Computed values

Compound, Space group, System, experimental value, Method, Remark, net magnetization [μB/atom]
USSe, "Pnma, no. 62", uniaxial strain ∥ [100]: +1%, "USSe (Pnma): net moment 0.363 μB/atom (at 2 K, by SQUID magnetometry, on a single crystal)", PBEsol, -, 0.66
Rb2MgMnF6, "Fm-3m, no. 225", "AFM, alternating (111) planes", -, HSE06, -, 0.00
K3MoSe4, "I-43m, no. 217", constrained to the K3MoS4 lattice, -, PBEsol, -, 0.09
tetragonal rutile VO2, -, uniaxial strain ∥ [110]: -0.75%, -, HSE12, -, 0.33
Sr2MnWO6, "P21/c, no. 14", -, -, TM, not the ground state, 0.50
Mn4HgO5, "I4/m, no. 87", constrained to the Cd4HgO5 lattice, -, HSE06, -, 1.88
Fe7Ni3, "C2/m, no. 12", uniaxial strain ∥ [001]: +1%, "unstrained Fe0.7Ni0.3 (alloy, fcc, Fm-3m): saturation moment per atom 1.16 μB (powder, 5 K, 5 μm single-crystal particles, magnetization curve extrapolation)", BEEF-vdW, -, 1.91
Fe5Ge, P-3m1, +0.5% biaxial strain in the (11-20) plane, -, r2SCAN, -, 2.05
GdOH, "R-3m, no. 166", -, -, GAM, -, 2.33
ZrMnPt2, P4/mmm, -, -, LDA (VWN), -, 0.71
alpha-O, -, uniaxial strain ∥ [010]: +2%, -, HSE06+D3, doubtful: a reported test of magnetic order or of stability may not show what is said of it, 1.00
MnFe5CoGe, "P2/m, no. 10", +2% (100) biaxial strain, -, PBEsol, -, 1.77
Sc2Co3Ir3B4, "P6/mmm, no. 191", "+3.38% shear, axes [1-100] and [0001]", -, PBEsol, -, 0.00
Co3CuAl3, R3m, -, -, LDA, -, 0.33
C4H14F2CoN2O6, "P21/c, no. 14", -, -, HSE06, -, 0.10
full-Heusler MnCo2Si, -, +1% (111) biaxial strain, "unstrained MnCo2Si (L2_1 Heusler, Fm-3m): saturation moment per atom 1.23 μB", LDA, doubtful: the smearing may have much effect on the result, 1.25